Computed values

Cd₃BeSe₄ in P4̄3m, No. 215 was studied in r2SCAN meta-GGA, where its bulk elastic modulus equals 58 GPa. SnHf₂S₆ in P3̄1m, No. 162 was studied in optB88-vdW, where its direction-averaged hole mass m_h (harmonic mean) equals 0.883 m_0. Within HSE06 hybrid DFT, a Ge atom occupying an Al lattice site (14-fold site) in Al₃V₂ in C2/m, No. 12 (doped with 5.56% germanium) (remark: doubtful: the average over energy may be far from the value at the Fermi level itself, and can even change the other way) is found to have an average DOS within approximately ±0.4 eV of the Fermi level of 0.235 states/eV per atom. a (110)-oriented Ni₂MoTi₃ surface in P4/mmm, No. 123 (8.7 Å thick) was studied in r2SCAN+rVV10 (remark: doubtful: it includes the strain energy of another functional's geometry), where its surface formation energy equals 2.37 J/m^2. An Al atom occupying a Si lattice site (site 2 of 2) in Nb₂ZrSi₂C₅ in P3m1, No. 156 (substitution level 1/8) was studied in HSE06 hybrid DFT, where its average DOS within approximately ±0.4 eV of the Fermi level equals 0.153 states/eV per atom. Within HSE12s, Pb substituting for Cd in chalcopyrite CdGeP2 in I-42d (1 in 10) is found to have a calculated maximum gap around the Fermi energy of 0.808 eV and a calculated energy separation between the highest filled and lowest empty states of 0.808 eV. When undoped CdGeP2 (I-42d) is measured, the band gap is 1.8 eV. a (110)-oriented FeNaFr₂Cl₆ surface in Fm3̄m, No. 225 (7.3 Å thick) was studied in r2SCAN+rVV10 (remark: doubtful: it includes the strain energy of another functional's geometry), where its surface formation energy equals 0.30 J/m^2. a (0001)-oriented ilmenite-type sodium manganese trichloride surface (12.3 Å thick) was studied in PET-OMat-S (machine-learned potential), where its surface formation energy equals 0.07 J/m^2. Within r2SCAN meta-GGA, the neutral C vacancy (next to 6 V) in V₂Ta₃C₅ in R3̄m, No. 166 (40-atom simulation cell, with respect to the elemental phases) is found to have a formation energy of -0.29 eV. Within rMS-RPBEl, LuSr₁₁O₂₄ in Amm2, No. 38 is found to have a largest atomic spin magnetic moment of 0.426 μB. A Ge atom occupying an In lattice site (site 2 of 3) in Al₂GaIn₃As₆ in Cm, No. 8 (substitution level 1/9) was studied in AM05 (remark: doubtful: it includes the strain energy of another functional's geometry), where its energy of substitution equals 1.04 eV. a (100)-oriented Al₂InZn₂ surface in I4/mmm, No. 139 (7.9 Å thick) was studied in BEEF-vdW (remark: doubtful), where its average DOS within approximately ±0.2 eV of the Fermi level equals 0.367 states/eV per atom. Within r2SCAN meta-GGA, a (110)-oriented PdSc₃O surface in Cmcm, No. 63 (12.7 Å thick) is found to have an average distance from each atom to its closest neighbor of 2.299 angstrom, a distance between the top and bottom atomic planes of the slab of 11.59 angstrom and a minimum atomic pair distance r_min of 2.116 angstrom. Within HSE06 hybrid DFT, a (101̄0)-oriented Co₃Zr₂Hf surface in P3̄m1, No. 164 (7.7 Å thick) (remark: doubtful: it includes the strain energy of another functional's geometry) is found to have a surface formation energy of 2.50 J/m^2. GeSi₁₂C₃ in P1, No. 1 was studied in HSE06 hybrid DFT, where its average DOS within approximately ±0.4 eV of the Fermi level equals 0.068 states/eV per atom. CoCs₂SiO₄ in Cmc2₁, No. 36 was studied in r2SCAN meta-GGA, where its largest atomic spin magnetic moment equals 2.490 μB.